{"compound": "C10H16N2O2", "space_group": "P-1", "system": "at 1.5 GPa", "method": "rVV10", "volume [Å³/atom]": 7.4, "lab value": "C10H16N2O2 (P-1) at ambient pressure: volume = 8.25 Å³/atom (150 K, diffraction)"}
{"compound": "SrZrTeO6", "space_group": "P312", "system": "at 6 GPa", "method": "r2SCAN", "electron effective mass [m_0]": 0.57}
{"compound": "YLuH2O2S2", "space_group": "#6", "system": "biaxial ε∥ = -1.2%, (001) plane", "method": "r2SCAN", "maximum first-shell O–neighbour separation r_max [Å]": 0.973, "out-of-plane strain normal to (001) [%]": 1.036}
{"compound": "Sc3Zr2Co2", "space_group": "#12", "method": "MACE-MPA-0 (machine-learned potential)", "shear modulus (VRH average) [GPa]": 35.62, "Young's modulus (Voigt–Reuss–Hill average) [GPa]": 93.05, "Poisson's ratio from the Hill-averaged bulk and shear moduli": 0.306, "aggregate compressional wave velocity VP [km s⁻¹]": 4.921, "shear sound speed (polycrystalline) [km s⁻¹]": 2.602, "θD^el [K]": 321.1}
{"compound": "La2SbSe", "space_group": "Fd-3m", "method": "SevenNet-0 (machine-learned potential)", "shear modulus (VRH average) [GPa]": 19.32, "Young's modulus (Voigt–Reuss–Hill average) [GPa]": 52.23, "highest zone-center phonon frequency of the computed cell [cm⁻¹]": 143.7, "energy difference ΔE with respect to the P4/mmm ordered configuration [meV/atom]": -38.05, "Poisson's ratio from the Hill-averaged bulk and shear moduli": 0.352, "aggregate compressional wave velocity VP [km s⁻¹]": 3.678}
{"compound": "Cr4ZrSe8", "space_group": "#164", "system": "biaxial ε∥ = +1.5%, (0001) plane", "method": "PBEsol", "out-of-plane strain normal to (0001) [%]": -1.129}
{"compound": "CaAuZn2Ga", "space_group": "#107", "method": "HSE06", "volume [Å³/atom]": 20.1}
{"compound": "Ga4NPAs2", "space_group": "#156", "method": "LAK", "electronic density of states near the Fermi level (within about 0.2 eV) [states/eV per atom]": 0.051}
{"compound": "Hf2Zr2SSe7", "space_group": "P3m1", "method": "HSE06", "computed minimum vertical band gap [eV]": 1.865}
{"compound": "Ca2TiS2Se2", "space_group": "#139", "method": "OFR2", "electronic density of states near the Fermi level (within about 0.2 eV) [states/eV per atom]": 0.191}
{"compound": "Hf4SnS9Se", "space_group": "P3m1", "system": "at 6 GPa", "method": "r2SCAN+D3(BJ)", "volume [Å³/atom]": 20.1}
{"compound": "Sr4CuAg3Zn2", "space_group": "#8", "system": "biaxial ε∥ = +1%, (001) plane", "method": "PBEsol", "computed electronic band gap [eV]": 0.00}
{"compound": "PtNiCu3Al5", "space_group": "#99", "method": "MACE-MPA-0 (machine-learned potential)", "volume [Å³/atom]": 13.2}
{"compound": "Mo2NbW5", "space_group": "#65", "system": "using the Ta2NbW5 cell parameters", "method": "PBEsol", "electronic density of states near the Fermi level (within about 0.4 eV) [states/eV per atom]": 0.491, "shear modulus (VRH average) [GPa]": 129.5, "Young's modulus (Voigt–Reuss–Hill average) [GPa]": 333.3, "Poisson's ratio from the Hill-averaged bulk and shear moduli": 0.286, "aggregate compressional wave velocity VP [km s⁻¹]": 5.307, "shear sound speed (polycrystalline) [km s⁻¹]": 2.903}
{"compound": "CB4Cl6O", "space_group": "#160", "system": "at 0.5 GPa", "method": "rVV10", "volume [Å³/atom]": 20.0, "lab value": "CB4Cl6O (R3m) at ambient pressure: volume = 22.69 Å³/atom (292 K, diffraction)"}
{"compound": "CdPb4S5", "space_group": "I4/mmm", "system": "+2% uniaxial strain along [100]", "method": "HSE06", "computed minimum vertical band gap [eV]": 1.319, "strain energy per atom [meV/atom]": 1.875, "σ (uniaxial, tension positive) [GPa]": 1.232}
{"compound": "Ta3TiC2Pb2", "space_group": "#156", "method": "optB86b-vdW", "electronic density of states near the Fermi level (within about 0.2 eV) [states/eV per atom]": 0.459}
{"compound": "Ca2CrO3Cl", "space_group": "#129", "method": "rVV10", "volume [Å³/atom]": 14.4}
{"compound": "Cd4Mg2SeTe5", "space_group": "#8", "system": "using the Hg4Mg2SeTe5 cell parameters", "method": "r2SCAN", "mean distance to the closest neighbouring atom [Å]": 2.764, "⟨d⟩ from the Cd site to its 4 NNs [Å]": 2.817}
{"compound": "BaMg6Li2Au2", "space_group": "Amm2", "method": "PBEsol", "ΔEf [eV atom⁻¹]": -0.29}
{"compound": "LaMnAl4", "space_group": "#51", "method": "PET-OMat-S (machine-learned potential)", "B0 [GPa]": 76}
{"compound": "SnNS3", "space_group": "R-3", "method": "r2SCAN+rVV10", "electronic density of states near the Fermi level (within about 0.2 eV) [states/eV per atom]": 0.239}
{"compound": "Co3Fe2Pt", "space_group": "P3m1", "method": "PBEsol+DMFT", "computed electronic band gap [eV]": 0.00}
{"compound": "Ca3YNP2", "space_group": "#71", "method": "TASK", "electron effective mass [m_0]": 0.34}
{"compound": "SnTaVS6", "space_group": "#149", "method": "LDA", "total magnetic moment per atom [μ_B/atom]": 0.09}
{"compound": "TiN", "space_group": "#194", "system": "at 1.5 GPa", "method": "HSE06", "volume [Å³/atom]": 9.6, "lab value": "TiN (Fm-3m) at ambient pressure: volume = 9.49 Å³/atom (diffraction)"}
{"compound": "Sc2MnRu3", "space_group": "#164", "method": "PET-OMat-S (machine-learned potential)", "B0 [GPa]": 156}
{"compound": "TaSn3S8", "space_group": "#164", "system": "biaxial ε∥ = -1%, (0001) plane", "method": "OFR2", "electronic density of states near the Fermi level (within about 0.4 eV) [states/eV per atom]": 0.170}
{"compound": "Pb5Se2I6", "space_group": "#12", "method": "HSE06", "computed minimum vertical band gap [eV]": 2.282}
{"compound": "Li2MgCl4", "space_group": "Cmmm", "method": "HSE06", "computed electronic band gap [eV]": 7.32}
{"compound": "SnGe5SeTe5", "space_group": "#8", "system": "uniaxial strain ε = -1.5% along [001]", "method": "PBEsol", "strain energy per atom [meV/atom]": 1.348, "σ (uniaxial, tension positive) [GPa]": -1.054}
{"compound": "Ta4IrZn3", "space_group": "#47", "method": "HISS", "volume [Å³/atom]": 15.8}